We ran PET-OMAD, Reuss's bound at 300 K, on a structure that the potential relaxed and DFT didn't on chalcopyrite-type ZnSiP2 and found that its incompressibility is 87 GPa. Experimentally, it has a bulk modulus of 97.5 GPa (powder).